According to BLYP, Ir3GaC (Pm-3m) has an electronic density of states near the Fermi level (within about 0.2 eV) of 0.849 states/eV per atom.
At the PET-OMAD-S (machine-learned potential) level, tetragonal ZrGe2 (I4/mmm, #139) shows a volume of 17.7 Å3/atom. When ZrGe2 (Cmcm) is measured, the volume is 17.78 Å³/atom (diffraction).